First-principles data

C<sub>4</sub>H<sub>6</sub>O<sub>2</sub> (#14), pressure: 6 GPa by HSE06+D3 -> volume 6.8 Å³/atom [experiment: C4H6O2 (P21/c) at ambient pressure: volume 8.96 Å³/atom (180 K, diffraction)]
Al1 F5 Sn1 (#71) by SevenNet-l3i5 (machine-learned potential) -> volume 15.3 Å³/atom
Cr1 Hf2 N4 Nb1 (#12) by PBEsol -> volume 10.4 Å³/atom
Ag7 Cu3 (#12), pressure: 8 GPa by r2SCAN -> volume 14.7 Å³/atom
Mo4VN4 (I4/m) by SOGGA11 -> volume 10.2 Å³/atom
O6 Ru1 Sr1 Te1 (#162) by MACE-MPA-0+D3(BJ) (machine-learned potential) -> volume 14.9 Å³/atom
O6 Pb2 W1 Zn1 (#87), pressure: 3 GPa by r2SCAN -> volume 12.6 Å³/atom
Cr2 Fe1 (#63) by PBEsol -> volume 11.0 Å³/atom